Calculations on Hg₂BiBr in R3̄m, no. 166 (under 4 GPa pressure) with DFT-PBE yield a calculated band gap of 0.00 eV.
With DFT (LDA), we obtain for GeBi3SbTe7 in P3m1 (remark: doubtful: the gap is so narrow that the bands may be inverted) a hole mass (harmonic mean over directions) of 0.086 m_e.
In experiments on ZrRu (Pm-3m), a = 3.253 Å (diffraction). With DFT-PBE, we obtain for B2 ZrRu a density of 9.169 g/cm³, a mean distance to the nearest neighbour of 2.828 Å, a lattice constant a of 3.266 Å and a mean distance from the Zr site to its 8 nearest neighbours of 2.828 Å.
With PBE+U, we obtain for Tl2CrO3 in Cmcm a magnetic moment of 0.33 μB/atom.
With DFT-PBE, we obtain for Tb₂Cr₄Si₅ in Ibam, no. 72 a formation energy of -0.37 eV/atom.
With PET-MAD-S 1.6 (machine-learned potential), we obtain for LiNO₃ in R3̄c, no. 167 (+2.25% [112̄0] uniaxial strain) a volume of 9.6 Å³/atom.
Calculations on Ge₇C in P3m1, no. 156 with rSCAN (remark: doubtful) yield a density of states within about 0.2 eV of the Fermi level of 0.054 states/eV per atom.
Calculations on K₂ZnZrO₄ in F4̄3m, no. 216 with SevenNet-0 (machine-learned potential) yield a volume of 22.6 Å³/atom.
Calculations on HfTi3CN in Amm2 (-2% uniaxial strain along [100]) with DFT-PBEsol yield a lattice constant a of 3.056 Å, a lattice constant b of 7.006 Å, a lattice constant c of 7.324 Å, a density of 7.373 g/cm³, a mean distance to the nearest neighbour of 2.096 Å and a shortest distance from C to its first shell of neighbours of 2.076 Å.
Calculations on SiGe₃ in P3m1, no. 156 (+1% biaxial strain parallel to (0001)) with DFT-PBEsol yield a volume of 22.3 Å³/atom.
Calculations on CsLaCl₄ in R3̄m, no. 166 (under 4.5 GPa pressure) with DFT-PBE yield a volume of 29.9 Å³/atom.
Experimentally, Bi2O2Se (I4/mmm) has a Young's modulus of 59.9 GPa. Calculations on Bi2O2Se in I4/mmm with DFT-PBEsol yield a shear modulus (Hill average) of 34.71 GPa, a Young's modulus (Hill average) of 91.97 GPa, an elastic constant C11 of 164.3 GPa, an elastic constant C12 of 78.63 GPa and an elastic constant C13 of 47.80 GPa.
Calculations on ZrTiSi₂ in P2₁/m, no. 11 (-4.5% biaxial strain parallel to (100)) with DFT-PBEsol yield a volume of 15.0 Å³/atom.
With DFT-r2SCAN, we obtain for a 2D sheet of HfZrSn₂S₈ an ionization potential of 6.96 eV.
In the lab, KNbO3 (P4mm) shows a volume of 12.98 Å³/atom (diffraction). Calculations on KNbO₃ in C2/m, no. 12 with DFT-PBE yield a volume of 16.3 Å³/atom.
Calculations on Pb₂ZrTiO₆ in Pmm2, no. 25 with DFT-PBE yield a calculated band gap of 2.36 eV.